Task: estimate the r2SCAN+D3(BJ) result for GaB5N3P3 in P3m1.
Answer: average volume per atom 9.7 Å³/atom

Q: What does PET-OMat-S+D3(BJ) (machine-learned potential) give for LiAgSe in P21, no. 4 (biaxially strained by +0.5% in the (001) plane) (remark: doubtful)?
A: The average volume per atom is 17.8 Å³/atom.

Task: estimate the MACE-MPA-0 (machine-learned potential) result for Lu4Ti3O12 in R-3, no. 148.
Answer: average volume per atom 11.3 Å³/atom

Q: What does GGA-PBEsol give for ordered Ge0.75Si0.25 in C2/m, no. 12 (biaxially strained by -1.6% in the (100) plane)?
A: The average volume per atom is 21.6 Å³/atom.

Task: estimate the PBE+D3(BJ) result for ordered W0.25Mo0.75S0.5Se1.5 in Cm, no. 8.
Answer: average volume per atom 19.2 Å³/atom

Task: estimate the MACE-MPA-0 (machine-learned potential) result for ordered PtIrGe0.5Si1.5 in Pm, no. 6.
Answer: average volume per atom 15.2 Å³/atom

Task: estimate the rSCAN result for LaFeGe3 in I4mm, no. 107.
Answer: average volume per atom 18.7 Å³/atom
In the lab, it shows a volume of 19.01 Å³/atom (295 K, diffraction).

Q: What does EAM (force field) give for FeNi4 in C2/m, no. 12?
A: The average volume per atom is 10.6 Å³/atom.

Task: estimate the r²SCAN result for Sn3Si2GeO12 in P2, no. 3 (under 2.5 GPa pressure).
Answer: average volume per atom 13.1 Å³/atom

Q: What does GGA-PBEsol give for MgPbO2 in Amm2, no. 38 (biaxially strained by -1.5% in the (010) plane)?
A: The average volume per atom is 13.8 Å³/atom.

Q: What does MACE-MPA-0 (machine-learned potential) give for ordered Mg0.25Hg0.5Zn0.25Se in Pmm2, no. 25?
A: The average volume per atom is 28.1 Å³/atom.

Task: estimate the GGA-PBE result for IrPt2PdSi4 in Pm, no. 6.
Answer: average volume per atom 15.0 Å³/atom